Simulation summary

- ordered Sc0.25Al0.75N (R3m, no. 160): GGA-PBEsol mean atomic volume 11.4 Å^3/atom
- Ga2NbO4 (Imma, no. 74): r²SCAN mean atomic volume 11.2 Å^3/atom
- Al3In2NP4 (R3m, no. 160): GGA-PBEsol mean atomic volume 20.2 Å^3/atom
- ordered Mg0.75Zn0.25O (Pmmm, no. 47): AM05 mean atomic volume 9.5 Å^3/atom
- Ti6C3N (C2, no. 5): SOGGA mean atomic volume 11.6 Å^3/atom
- NaNCO (R3m), at 8 GPa: CHGNet 0.3.0 (machine-learned potential) mean atomic volume 11.6 Å^3/atom; vs experiment: NaNCO (R3m) at ambient pressure: volume 13.93 Å³/atom (diffraction)
- CoNi3Cu4 (R3m): r²SCAN mean atomic volume 11.0 Å^3/atom
- ZnS (P63mc, no. 186), +2% biaxial strain in the (0001) plane: Stillinger-Weber (force field) mean atomic volume 20.1 Å^3/atom; vs experiment: unstrained ZnS (10-layer polytype, P63mc): volume 19.76 Å³/atom (diffraction)
- GeSc4Se7 (P-3m1, no. 164), +2.25% uniaxial strain along [11-20]: r2SCAN+rVV10 mean atomic volume 24.2 Å^3/atom
- GaAl4NP4 (Imm2, no. 44), -2% uniaxial strain along [001]: GFN1-xTB (tight binding) mean atomic volume 19.6 Å^3/atom
- CrMo5N6 (C2/m, no. 12): r2SCAN+rVV10 mean atomic volume 9.8 Å^3/atom
- Ag2LiMg3 (P4/mmm, no. 123): WC mean atomic volume 18.3 Å^3/atom